First-principles data

orthorhombic V4Ni2P3(010) slab (Amm2), 10.5 Å film; r²SCAN; density of states within about 0.2 eV of the Fermi level 0.795 states/eV per atom
WPd6Zn (P4/mmm), neutral W vacancy, 32-atom cell; HSEsol; density of states within about 0.4 eV of the Fermi level 0.514 states/eV per atom
Pt, (10-10) surface slab, about 10 Å thick, with Ir for the outermost Pt; GGA-PBEsol; computed band gap 0.00 eV
Mg3ZrAu2 (Pmc21), (110) surface, 12.1 Å film; HSE06 (remark: doubtful: it includes the strain energy of another functional's geometry); surface energy 1.25 J/m2
tetragonal SrTiO3, substitutional Te impurity at the Ti site (TeTi), 1 in 8; LDA; computed widest gap near the Fermi level 0.820 eV; computed gap between filled and empty levels 0.118 eV [expt.: undoped SrTiO3 (perovskite, I4/mcm): band gap 3.22 eV (single crystal, 8 K, photoluminescence)]
cubic YFeF6(001) slab (Fm-3m), 12.3 Å film; HSE06; largest spin moment on one atom 4.289 μB
NbRh2Pd (P4/mmm), Au substituting for Pd, 1 in 8; revTPSS (remark: doubtful: it includes the strain energy of another functional's geometry); substitution energy 0.41 eV
monoclinic PdCu3Au (Cm); GGA-PBEsol; volume 13.4 Å³/atom
tetragonal Ti2RhCo5 (I4/mmm), substitutional Mn impurity at the Co site (MnCo) (next to 8 Co and 4 Ti), 1 in 20; r²SCAN; density of states within about 0.4 eV of the Fermi level 0.712 states/eV per atom; largest spin moment on one atom 3.182 μB
GeSbTe3, substitutional P impurity at the Sb site (PSb) in a sheet, 1 in 8; MACE-MPA-0 (machine-learned potential); substitution energy 0.88 eV
monoclinic Y6SbTe3S2(010) slab (C2/m), 12.3 Å film; r2SCAN+rVV10; surface energy 1.12 J/m2
RhPdZnGa, (110) film, about 8 Å thick, with Al for the outermost Ga; r²SCAN; work function 4.87 eV
tetragonal Ni4GeSi (P4mm), substitutional Pt impurity at the Ni site (PtNi) (12-fold site), 1 in 16; HSE06; density of states within about 0.4 eV of the Fermi level 0.184 states/eV per atom
BaPt4Al4 (I4/m), (101) surface, 8.2 Å film; HSE06; computed band gap 0.00 eV
CoPt5 (P-62m), (10-10) surface, 16.4 Å film; HISS; work function 5.06 eV
UV2O6 (C2/m); GGA-PBEsol; formation energy -2.74 eV/atom